First-principles data

RuNiSi₂ (P2₁, no. 4) by DFT (PBEsol) -> a 4.557 Å, lattice constant b 4.599 Å, lattice parameter c 4.558 Å, density ρ 7.507 g/cm^3, mean nearest-neighbour distance 2.366 Å, conventional-cell β 90.01 deg
Ga4PAs3 (R3m) by DFT (PBEsol) -> a 3.964 Å, lattice parameter c 38.80 Å
rhombohedral Bi₂Se₃ by PBE+D3(BJ) -> a 4.145 Å, lattice parameter c 28.31 Å, density ρ 7.745 g/cm^3, mean nearest-neighbour distance 2.905 Å, mean layer spacing 9.437 Å [expt.: a = 4.129, c = 28.6 Å (C33), density = 7.51 g/cm³ (298 K)]
InBi (P4/nmm, no. 129), Pb incorporated on the In sublattice, 1 in every 16 substituted by DFT (PBE) -> a 5.006 Å, lattice parameter c 5.004 Å, doped-site bond distance d_avg, averaged over the 8 nearest neighbours 3.405 Å, relative change in volume per atom 0.485 %
cubic SrTiO3 (Pm-3m), In substituting for Ti, 14.3% In by DFT (PBEsol) -> a 3.937 Å, doped-site bond distance d_avg, averaged over the 6 nearest neighbours 2.092 Å, relative change in volume per atom 3.212 %
AlCl₃ (C2/m, no. 12), -1.5% biaxial strain in the (001) plane by PBE+D3(BJ) -> a 5.846 Å, lattice constant b 10.12 Å, lattice parameter c 6.192 Å [expt.: AlCl3 (C2/m): a = 5.914, b = 10.234, c = 6.148 Å (diffraction structure refinement, on the paper's own axes)]
ilmenite-type MgGeO₃, Ag incorporated on the Mg sublattice, 1 in every 8 substituted by DFT (PBE) -> a 5.036 Å, lattice parameter c 14.09 Å, doped-site bond distance d_avg, averaged over the 6 nearest neighbours 2.267 Å, relative change in volume per atom 2.200 %
rock-salt SnS by DFT (PBE) -> a 5.843 Å, density ρ 5.021 g/cm^3, mean nearest-neighbour distance 2.921 Å, mean interatomic distance between tin and its 6 nearest neighbouring atoms 2.921 Å [expt.: a = 5.8 Å (diffraction); SnS (herzenbergite, Pnma): density = 5.197 g/cm³ (calculated from cell, X-ray)]
WO3 (P-421m), F substituting for O (next to 1 W), 1 in 24 by r2SCAN meta-GGA -> a 7.541 Å, lattice parameter c 3.912 Å, avg. dopant–NN distance 1.995 Å, relative change in volume per atom -0.307 %
Hf₂ZrBC₂ (P3m1, no. 156), Ta incorporated on the Zr sublattice, 1 in every 4 substituted by DFT (PBE) -> a 3.299 Å, lattice parameter c 8.269 Å, doped-site bond distance d_avg, averaged over the 6 nearest neighbours 2.317 Å, relative change in volume per atom -1.587 %
Sc6MgCdC2 (Fm-3m), In substituting for Mg, 1 in 4 by DFT (PBEsol) -> a 9.073 Å, doped-site bond distance d_avg, averaged over the 12 nearest neighbours 3.164 Å, relative change in volume per atom -0.578 %
ordered Ge₀.₇₅Si₀.₂₅ (P-6m2, no. 187), In incorporated on the Ge sublattice (site 2 of 3), 16.7% In doping by r2SCAN meta-GGA -> a 3.963 Å, lattice parameter c 13.67 Å, doped-site bond distance d_avg, averaged over the 4 nearest neighbours 2.637 Å, relative change in volume per atom 5.424 %
InNbC₂ (P6₃mc, no. 186), N incorporated on the C sublattice (next to 3 In and 1 Nb), 1 in every 16 substituted by DFT (PBEsol) -> a 3.518 Å, lattice parameter c 11.29 Å, doped-site bond distance d_avg, averaged over the 4 nearest neighbours 2.146 Å, relative change in volume per atom -0.566 %
SnSi2C3 (P3m1) by DFT (PBEsol) -> a 3.245 Å, lattice parameter c 7.996 Å
AlBN₂ (R3m, no. 160) by r2SCAN meta-GGA -> a 2.852 Å, lattice parameter c 13.97 Å
CaGa₂P₂ (P6₃/mmc, no. 194) by DFT (PBE) -> a 3.868 Å, lattice parameter c 16.52 Å, density ρ 3.746 g/cm^3, mean nearest-neighbour distance 2.544 Å, shortest interatomic distance 2.448 Å [expt.: a = 3.824, c = 16.393 Å (hexagonal, single crystal, 200 K), density = 3.853 g/cm³ (hexagonal, single crystal, 200 K, X-ray density)]